{"formula": "tetragonal InGaN2", "sg": "No. 122", "xc": "PET-OMat-S (machine-learned potential)", "V/N [Å3/atom]": 13.8}
{"formula": "rock-salt HgS", "xc": "DFT-PBEsol", "formation energy per atom [eV per atom]": -0.05, "experiment": "HgS (cinnabar, P3121): formation enthalpy -13.9 kcal/mol (298 K)"}
{"formula": "Li4HCl3", "sg": "Pm-3m", "xc": "DFT-PBEsol", "B0 [GPa]": 35}
{"formula": "orthorhombic Nb3ZrC4", "sg": "No. 47", "xc": "DFT-PBEsol", "electronic density of states near the Fermi level (within about 0.2 eV) [states/eV per atom]": 0.359}
{"formula": "rhombohedral InBP2", "sg": "No. 160", "xc": "DFT-PBE", "formation energy per atom [eV per atom]": 0.15}
{"formula": "chalcopyrite AgAlS2", "sg": "I-42d", "xc": "DFT-PBEsol", "formation energy per atom [eV per atom]": -0.76}
{"formula": "tetragonal Ru2YGe2", "sg": "No. 139", "xc": "DFT-PBEsol", "V/N [Å3/atom]": 17.3, "experiment": "volume 17.56 Å³/atom (diffraction)"}
{"formula": "trigonal GaBPSb", "sg": "No. 156", "xc": "MACE-MPA-0+D3(BJ) (machine-learned potential)", "B0 [GPa]": 82}
{"formula": "C", "sg": "Fd-3m", "case": "+0.8% uniaxial strain along [001]", "xc": "RPBE", "V/N [Å3/atom]": 5.8, "experiment": "unstrained C (Fd-3m): volume 5.67 Å³/atom (293 K, diffraction)"}
{"formula": "NiCuAl2", "sg": "R3m", "xc": "DFT-PBEsol", "density [g cm⁻³]": 5.593, "average nearest-neighbor distance [Å]": 2.467, "lattice parameter a [Å]": 2.728, "c-axis length [Å]": 24.35, "average distance from the Ni site to its 12 nearest neighbors [Å]": 2.592}
{"formula": "orthorhombic Tl2Ru", "sg": "No. 70", "xc": "optB88-vdW", "remark": "doubtful: it includes the strain energy of another functional's geometry", "formation energy per atom [eV per atom]": 0.65}
{"formula": "hexagonal Mo2SiP", "sg": "No. 187", "xc": "DFT-r2SCAN", "elastic stiffness constant C13 [GPa]": 173.4, "elastic stiffness constant C33 [GPa]": 443.2, "elastic stiffness constant C44 [GPa]": 184.1, "polarization-averaged intraband plasma energy [eV]": 4.439, "bare in-plane plasma frequency ωp,ab [eV]": 4.486, "ħω_p,c [eV]": 4.343}
{"formula": "Mg3ZnO4", "sg": "Pm-3m", "xc": "SCAN", "V/N [Å3/atom]": 9.4}
{"formula": "hexagonal BN", "sg": "No. 187", "xc": "PBEsol on HSE06 bands + spin-orbit coupling", "hole drift mobility μp (⊥ c, T = 300 K) [cm²/(V s)]": 136.1, "300 K hole mobility along the crystallographic c axis [cm²/(V s)]": 8.659, "average hole drift mobility in the plane of strain at 300 K [cm²/(V s)]": 136.1, "hole drift mobility perpendicular to the plane of strain (T = 300 K) [cm²/(V s)]": 8.659, "experiment": "BN (cubic, F-43m): hole mobility 500 cm²/(V s) (300 K), hole mobility 500 cm²/(V s) (300 K, p-type, acceptor concentration 5e18 cm-3)"}
{"formula": "TaNbGe", "sg": "P3m1", "xc": "DFT-PBEsol", "elastic stiffness constant C13 [GPa]": 149.5, "elastic stiffness constant C33 [GPa]": 262.2, "elastic stiffness constant C44 [GPa]": 78.04, "polarization-averaged intraband plasma energy [eV]": 4.755, "bare in-plane plasma frequency ωp,ab [eV]": 4.728, "ħω_p,c [eV]": 4.807}
{"formula": "Sr2NH", "sg": "R-3m", "xc": "DFT-PBEsol", "elastic stiffness constant C33 [GPa]": 63.71, "elastic stiffness constant C44 [GPa]": 25.41, "ν (Hill average)": 0.212, "polycrystalline P-wave velocity [km s⁻¹]": 4.593, "S-wave velocity of the polycrystalline material [km s⁻¹]": 2.776, "elastic-constant Debye temperature TD [K]": 340.8}
{"formula": "rock-salt BaS", "sg": "Fm-3m", "case": "-0.75% biaxial strain in the (111) plane", "xc": "DFT-PBEsol", "lowest optical phonon frequency at Γ (imaginary shown as negative) [1/cm]": 149.0, "average lattice thermal conductivity at 300 K [W/m-K]": 7.797, "κL perpendicular to c at 300 K [W/m-K]": 7.789, "c-axis lattice thermal conductivity at 300 K [W/m-K]": 7.815, "κl,avg (300 K, no isotope scattering) [W/m-K]": 7.844}
{"formula": "RhCuAl", "sg": "F-43m", "case": "on the lattice of AgCuAl", "xc": "DFT-PBEsol", "calculated Eg [eV]": 0.00}
{"formula": "orthorhombic SiC", "sg": "No. 44", "xc": "WC", "calculated Eg [eV]": 0.16, "experiment": "SiC (4H, P63mc): band gap 3.26 eV (indirect)"}
{"formula": "CsCl-type InPd", "xc": "PET-OMAD-S (machine-learned potential)", "polycrystalline P-wave velocity [km s⁻¹]": 4.029, "S-wave velocity of the polycrystalline material [km s⁻¹]": 1.825, "elastic-constant Debye temperature TD [K]": 237.6}
{"formula": "rock-salt CaSe", "sg": "Fm-3m", "case": "+0.75% uniaxial strain along [001]", "xc": "GLLB-SC", "hole eff. mass (directional harmonic avg.) [mₑ]": 0.478}
{"formula": "tetragonal CuRhRuTa", "sg": "No. 99", "case": "with the lattice vectors of TaRuRhAl", "xc": "DFT-r2SCAN", "electronic density of states near the Fermi level (within about 0.2 eV) [states/eV per atom]": 0.432, "mean Fermi speed [10⁵ m/s]": 4.380, "polarization-averaged intraband plasma energy [eV]": 4.186, "bare in-plane plasma frequency ωp,ab [eV]": 4.531, "ħω_p,c [eV]": 3.391, "orientation-averaged ρλ product [10⁻¹⁶ Ω m²]": 15.17}
{"formula": "tetragonal NbTi2CN2", "sg": "No. 107", "xc": "optB86b-vdW", "electronic density of states near the Fermi level (within about 0.2 eV) [states/eV per atom]": 0.329}
{"formula": "trigonal Sn2CuAg", "sg": "No. 164", "xc": "DFT-PBEsol", "B0 [GPa]": 82}
{"formula": "HfC", "sg": "Fm-3m", "case": "on the lattice of NbC", "xc": "DFT-PBEsol", "intrinsic resistivity at 300 K [μΩ cm]": 9.0, "experiment": "unstrained HfC (Fm-3m): resistivity 40 μΩ cm (ceramic)"}
{"formula": "delta′-NbN", "sg": "No. 194", "case": "-1% equibiaxial strain in (0001)", "xc": "DFT-PBE", "lowest optical phonon frequency at Γ (imaginary shown as negative) [1/cm]": 176.1}
{"formula": "CsCl-type ZnY", "xc": "DFT (LDA)", "electronic density of states near the Fermi level (within about 0.2 eV) [states/eV per atom]": 1.170, "mean Fermi speed [10⁵ m/s]": 2.863}
{"formula": "Ruddlesden-Popper SnBa2O4", "case": "+0.8% uniaxial strain parallel to [001]", "xc": "GLLB-SC", "effective mass of electrons [mₑ]": 0.45}
{"formula": "InGaAlP3", "sg": "P3m1", "case": "+0.8% uniaxial strain along [0001]", "xc": "HSE06@PBE", "calculated Eg [eV]": 1.93}
{"formula": "AuCu3-type Pt3Y", "xc": "DFT-PBE", "V/N [Å3/atom]": 17.5, "experiment": "volume 16.84 Å³/atom (diffraction)"}
{"formula": "ferroelectric NaNO2", "case": "biaxially strained by +1% in the (010) plane, cell otherwise fixed", "xc": "DFT (LDA)", "calculated Eg [eV]": 2.19, "experiment": "unstrained NaNO2 (Imm2): optical gap 3.14 eV (single crystal, 298 K, approximate, optical absorption edge)"}
{"formula": "α-MoB2", "case": "at p = 12 GPa", "xc": "DFT-PBEsol", "(ρλ)_ab [10⁻¹⁶ Ω m²]": 5.401, "ρ0 × λ (∥ c) [10⁻¹⁶ Ω m²]": 4.363}